DFT results

HSE run on cesium rubidium cadmium antimonide CsRbCd₂Sb₂ (No. 99) finished: average volume per atom = 36.2 A^3/atom
GGA-PBEsol run on Pt₂CoNi₂Al₃ intermetallic (No. 160) finished: magnetic moment per atom = 0.17 μB/atom
PET-MAD-S 1.6+D3(BJ) (machine-learned potential) run on potassium rubidium copper carbide KRbCu₂C₄ (No. 123), m/n superlattice, m = 1, n = 1 finished: average volume per atom = 23.3 A^3/atom
MACE-MPA-0 (machine-learned potential) run on CuGeAsS (No. 160) finished: VRH shear modulus G = 26.17 GPa, isotropic Young's modulus in the Voigt–Reuss–Hill (VRH) scheme = 68.74 GPa, elastic stiffness c11 = 100.9 GPa, elastic stiffness c12 = 47.92 GPa, elastic stiffness c13 = 32.37 GPa, elastic stiffness c33 = 125.1 GPa
GGA-PBEsol run on Cu₆InSn intermetallic (No. 164), m/n superlattice, m = 2, n = 2 finished: formation energy from the elements = -0.02 eV/atom
PET-MAD-S 1.6 (machine-learned potential) run on TaTiNbMo₃ intermetallic (No. 13), m/n superlattice, m = 2, n = 2 finished: formation energy from the elements = -0.11 eV/atom
TPSS run on hexagonal niobium diboride finished: theoretical bandgap energy = 0.00 eV; vs measured: band gap = 0 eV (a metal, no gap)
r²SCAN run on copper silver scandium sulfide CuAgSc₂S₄ (No. 17), m/n superlattice, m = 2, n = 2 finished: lowest photon energy hν with α ≥ 10 μm⁻¹ = 2.264 eV, R(589 nm) = 29.93 %, n at 589 nm = 3.405, k (589 nm) = 0.177, n at 193 nm = 1.918, k (193 nm) = 1.312
OFR2 run on CaO2 (I4/mmm) finished: electron band mass = 1.38 m_0
PET-OMat-S (machine-learned potential) run on L10 NiPt (P4/mmm) finished: formation energy from the elements = -0.10 eV/atom; vs measured: Pt0.5Ni0.5 (alloy, Fm-3m): formation enthalpy = -9.264 kJ/mol, or -0.09601 eV/atom (298 K, solid solution, from solid Pt and Ni)
HSE run on strontium calcium iridium oxide SrCaIr₂O₆ (No. 12), m/n superlattice, m = 2, n = 2 finished: density of states N(E) averaged over approximately E_F ± 0.4 eV = 0.109 states/eV per atom, degree of spin polarisation around E_F = -93.91 %, max. atomic spin moment m_s = 0.567 Bohr magnetons
HSE run on yttrium platinum borocarbide (No. 139) finished: average volume per atom = 12.7 A^3/atom
HSE06@PBE run on cadmium dibromide, freestanding sheet, untwisted bilayer, Br over a subsurface Br site of the other layer finished: ionization potential (IP) = 7.97 eV
GGA-PBEsol run on CrFeIr2 (P2/m), 2 + 2 superlattice finished: degree of spin polarisation around E_F = 10.74 %
r²SCAN run on TiFeIrAl intermetallic (No. 216) finished: average volume per atom = 13.2 A^3/atom
PET-OMat-S (machine-learned potential) run on TiCuAu (P6/mmm), 2 + 2 superlattice finished: formation energy from the elements = -0.18 eV/atom
GGA-PBEsol run on Ta₂Nb₂Mn₃Fe intermetallic (No. 25), m/n superlattice, m = 2, n = 2 finished: magnetic moment per atom = 0.09 μB/atom
PBEsol+DMFT run on IrCoGe (P4/nmm) finished: theoretical bandgap energy = 0.00 eV
LDA run on Zr₂Ti₂Mn₃Rh intermetallic (No. 123), m/n superlattice, m = 4, n = 4 (remark: doubtful: it includes the strain energy of another functional's geometry) finished: formation energy from the elements = -0.11 eV/atom
PBEsol+DMFT run on CrCo₂Ru intermetallic (No. 119) finished: theoretical bandgap energy = 0.00 eV
HSE12s run on strontium calcium vanadium oxide SrCaVO₃ (No. 10), m/n superlattice, m = 1, n = 1 (remark: not the ground state) finished: theoretical bandgap energy = 2.26 eV
LDA run on FeCo4Pd3 (I4/mmm) finished: magnetic moment per atom = 1.32 μB/atom
HSE run on BaCaCuZn₄Ge₃ (No. 115), m/n superlattice, m = 2, n = 2 finished: density of states N(E) averaged over approximately E_F ± 0.4 eV = 0.270 states/eV per atom
PET-OMAD-S (machine-learned potential) run on Cd₂SeS (No. 156), m/n superlattice, m = 2, n = 2 finished: average volume per atom = 26.4 A^3/atom
HSE run on TaNi2Al (Fm-3m) finished: density of states N(E) averaged over approximately E_F ± 0.4 eV = 0.390 states/eV per atom, VRH shear modulus G = 71.64 GPa, isotropic Young's modulus in the Voigt–Reuss–Hill (VRH) scheme = 192.8 GPa, elastic stiffness c11 = 264.5 GPa, elastic stiffness c12 = 180.4 GPa, elastic stiffness c44 = 102.4 GPa
r²SCAN run on BaSrSb4 (Pm), 1 + 1 superlattice finished: density of states N(E) averaged over approximately E_F ± 0.4 eV = 0.173 states/eV per atom
r²SCAN run on La₂Rh₂B₂CN (No. 99), m/n superlattice, m = 1, n = 1 finished: average volume per atom = 14.4 A^3/atom
GGA-PBEsol run on B2 CoFe (No. 221) finished: lattice parameter a = 2.800 Å, mass per unit volume = 8.685 g/cm3, average nearest-neighbour interatomic distance = 2.425 Å, avg. distance from Co to its 8 NNs = 2.425 Å; vs measured: a = 2.855 Å (CsCl type (B2)), density = 8.2 g/cm³ (wairauite)
HSE run on SrInBi2 (P4/mmm) finished: formation energy from the elements = -0.47 eV/atom
mBEEF run on potassium gadolinium sulfide KGdS₂ (No. 166) (remark: doubtful: it includes the strain energy of another functional's geometry) finished: formation energy from the elements = -2.09 eV/atom
r²SCAN run on TaWRu₄In₂ intermetallic (No. 166), m/n superlattice, m = 2, n = 2 finished: density of states N(E) averaged over approximately E_F ± 0.4 eV = 0.807 states/eV per atom
r2SCAN+D3(BJ) run on GeSSe (No. 12) finished: formation energy from the elements = -0.35 eV/atom